Computed values

strontium polonide [Fm-3m], arsenic-on-polonium substitution (As_{Po}), sublattice concentration 1/16 by HSE06 => calculated largest spacing between adjacent energy levels near the Fermi level 1.773 eV
ferroelectric lithium tantalate [R3c], niobium-on-lithium substitution (Nb_{Li}), sublattice concentration 1/8 by B3LYP => calculated largest spacing between adjacent energy levels near the Fermi level 3.209 eV, calculated gap between the highest occupied and lowest unoccupied levels 1.538 eV, total magnetization of the cell 2 μ_B, largest local magnetic moment (spin contribution) 0.884 μ_B [expt.: undoped LiTaO3 (R3c): band gap = 4.64 eV (optical absorption edge)]
TlGaO2 [Ima2], indium-on-thallium substitution (In_{Tl}), sublattice concentration 1/8 by HSE06 => calculated largest spacing between adjacent energy levels near the Fermi level 2.539 eV, calculated gap between the highest occupied and lowest unoccupied levels 2.539 eV
YSc4Al3N8 [R3m], arsenic-on-nitrogen substitution (As_{N}) (site 7 of 8), with 3.12% arsenic by DD-r²SCANH => calculated largest spacing between adjacent energy levels near the Fermi level 1.053 eV, calculated gap between the highest occupied and lowest unoccupied levels 1.053 eV
LuVO4 [C2/c], La substituting for Lu, 1 in 4 by HSE06 => calculated largest spacing between adjacent energy levels near the Fermi level 4.231 eV, calculated gap between the highest occupied and lowest unoccupied levels 4.231 eV [expt.: undoped LuVO4 (I41/amd): band gap = 3.79 eV (normal-incidence reflectance maximum)]
La2Cd2PSbO2 [P4mm], sulfur-on-oxygen substitution (S_{O}), sublattice concentration 1/8 by DSH => calculated largest spacing between adjacent energy levels near the Fermi level 1.375 eV, calculated gap between the highest occupied and lowest unoccupied levels 1.375 eV
InGaSe3 [C2/m], neutral gallium-on-indium antisite (Ga_{In}), simulation box of 30 atoms by RS-DDH => calculated largest spacing between adjacent energy levels near the Fermi level 1.479 eV, calculated gap between the highest occupied and lowest unoccupied levels 1.479 eV
Ga6PAs5 [Pm], tellurium-on-arsenic substitution (Te_{As}) (site 3 of 5), sublattice concentration 1/10 by HSE06 => calculated largest spacing between adjacent energy levels near the Fermi level 1.259 eV, calculated gap between the highest occupied and lowest unoccupied levels 0.000 eV
fergusonite lanthanum niobate, rhenium-on-niobium substitution (Re_{Nb}), sublattice concentration 1/4 by TASK (remark: doubtful) => calculated largest spacing between adjacent energy levels near the Fermi level 2.176 eV [expt.: LaNbO4 (C2/c): optical gap = 4.35 eV (from a fit that allows for excitons, at an unstated temperature, by diffuse reflectance, on a powder)]
fergusonite yttrium tantalate [C2/c] by rev-vdW-DF2 => calculated largest spacing between adjacent energy levels near the Fermi level 4.114 eV, calculated gap between the highest occupied and lowest unoccupied levels 4.114 eV [expt.: band gap = 5.0 eV (transmittance)]
InGaAl4P6 [P3m1] by TASK => calculated largest spacing between adjacent energy levels near the Fermi level 1.961 eV, calculated gap between the highest occupied and lowest unoccupied levels 1.961 eV
AgGa2S3I [Cm] by HISS => calculated largest spacing between adjacent energy levels near the Fermi level 2.572 eV, calculated gap between the highest occupied and lowest unoccupied levels 2.572 eV